Calculated properties

We ran DFT-HSE06 on ordered Ga0.5Al1.5O3 in P-1, #2 and found that its average volume per atom is 10 Å^3/atom. When KAsTeO6 in P312, #149 is calculated with DFT-HSE06, the average volume per atom is 15 Å^3/atom. When SnY3Se2 in C2/c, #15 is calculated with DFT-r2SCAN, the average volume per atom is 26 Å^3/atom. We ran DFT-r2SCAN on Sn6Ba2Li in Cmmm, #65 and found that its average volume per atom is 32 Å^3/atom. We ran r2SCAN+D4 on V3AgO8 in P2_1/m, #11 and found that its average volume per atom is 12 Å^3/atom. We ran DFT-r2SCAN on Ga3Cu7La2 in P2/m, #10 and found that its average volume per atom is 16 Å^3/atom. We ran DFT-r2SCAN on GaBe2CuSe4 in I-42m, #121 and found that its average volume per atom is 19 Å^3/atom. When Cu2AgSbTe4 in I-42m, #121 is calculated with DFT-HSE06, the average volume per atom is 30 Å^3/atom. We ran rev-vdW-DF2 on ZrHgS2 in R-3m, #166 and found that its average volume per atom is 25 Å^3/atom. When InPd5Te in P4/mmm, #123 is calculated with DFT-r2SCAN, the average volume per atom is 18 Å^3/atom. When Pr2Ca13 in P-1, #2 is calculated with DFT-r2SCAN, the average volume per atom is 42 Å^3/atom. We ran DFT-r2SCAN on HfPr3Sb5 in P6_3/mcm, #193 and found that its average volume per atom is 28 Å^3/atom. Experiment gives Ir3Mo (P63/mmc) a volume of 14.29 Å³/atom (diffraction). When D019 Ir3Mo is calculated with DFT-r2SCAN, the average volume per atom is 14 Å^3/atom. We ran r2SCAN+rVV10 on Bi6La5Ba in C2/m, #12 and found that its average volume per atom is 38 Å^3/atom. We ran r2SCAN+rVV10 on SnAg2SeS2 in Cmc2_1, #36 and found that its average volume per atom is 25 Å^3/atom. In experiments on ZnIn2S4 (P-3m1), the volume is 22.63 Å³/atom (diffraction). We ran r2SCAN+rVV10 on hexagonal ZIS in P-3m1, #164 and found that its average volume per atom is 23 Å^3/atom. As measured, La3SbO3 (C2/m) has a volume of 22.02 Å³/atom (293 K, diffraction). We ran r2SCANh on La3SbO3 in C2/m and found that its average volume per atom is 22 Å^3/atom. We ran r2SCAN+rVV10 on TiLiO2 in I4_1/amd, #141 and found that its average volume per atom is 9 Å^3/atom. We ran DFT-r2SCAN on Co2Y3Ge7 in Cmmm, #65 and found that its average volume per atom is 18 Å^3/atom. We ran DFT-r2SCAN on GaZn2AgSe4 in I-42m, #121 and found that its average volume per atom is 24 Å^3/atom. When Al2Ag2Te3Se in C2, #5 is calculated with r2SCAN+rVV10, the average volume per atom is 29 Å^3/atom. We ran DFT-r2SCAN on Mo4Ta in I4/mmm, #139 and found that its average volume per atom is 16 Å^3/atom. We ran DFT-r2SCAN on ZnSc4S2 in Cmcm, #63 and found that its average volume per atom is 20 Å^3/atom. We ran rev-vdW-DF2 on Sc3Zr2N4 in P-3m1 and found that its average volume per atom is 13 Å^3/atom.